DFT results

- bcc sodium: HSE06 compression modulus 8 GPa; vs experimental value: bulk modulus = 6.4 GPa (298 K)
- pyrochlore neodymium zirconate: rev-vdW-DF2 (remark: 4f levels left out) computed direct band gap 3.52 eV
- jamesonite (FePb$_4$Sb$_6$S$_{14}$): optB86b-vdW unit-cell edge length a 3.887 Å, unit cell dimension b 19.174 Å, c-axis length 15.633 Å, lattice angle β 90.51 degrees
- chalcopyrite LiInTe2 (I-42d): r2SCAN energy required to separate the solid into free neutral atoms 2.91 eV atom⁻¹
- tetragonal BaO2 (I4/mmm): PBE electronic contribution to the dielectric constant 3.53
- vacancy-ordered double perovskite cesium tellurium bromide: LDA unit-cell edge length a 10.568 Å; vs experimental value: a = 10.873 Å (diffraction)
- diiron arsenide (Fe$_2$As) (No. 129): vdW-DF2 (remark: in its own antiferromagnetic order) total magnetic moment per atom 0.00 μB/atom
- CuCdSe$_2$O$_6$ (No. 14): r²SCAN+D3 formation energy from the elements -0.97 eV atom⁻¹